When a sheet of monoclinic As$_{2}$Se$_{3}$ [No. 12] (layer count 2) is calculated with LDA, the calculated direct gap E$_{g}$,dir is 0.728 eV. Experimentally, bulk As2Se3 (phase not stated) has a smallest direct gap of 2.2 eV (single crystal, optical absorption and photoconduction).
When Sb4SeSTe4 [Pm] is calculated with optB88-vdW, the calculated direct gap E$_{g}$,dir is 0.321 eV.
We ran HSE06@PBE on a sheet of 2H β-GaSe (layer count 3) and found that its calculated direct gap E$_{g}$,dir is 2.028 eV. In the lab, bulk GaSe (P63/mmc) shows a smallest direct gap of 1.97 eV (powder, diffuse reflectance).
We ran HSE06@PBE on rock-salt ZnO [No. 225] and found that its calculated direct gap E$_{g}$,dir is 3.399 eV. As measured, ZnO (P63mc) has a band gap of 3.35 eV (300 K).
When monoclinic SnSSe [No. 8] is calculated with r2SCAN+rVV10, the calculated direct gap E$_{g}$,dir is 1.074 eV.
When a sheet of tetragonal YOI [No. 129] (layer count 1) is calculated with HSE06@PBE, the calculated direct gap E$_{g}$,dir is 5.092 eV.
We ran HSE06@PBE on the (11-20) surface of Cd2SSe [P3m1] (8.4 Å film) and found that its calculated direct gap E$_{g}$,dir is 2.522 eV.
When the (100) surface of In3GaTe2Se2 [C2] (8.2 Å film) is calculated with PBEsol, the calculated direct gap E$_{g}$,dir is 0.828 eV.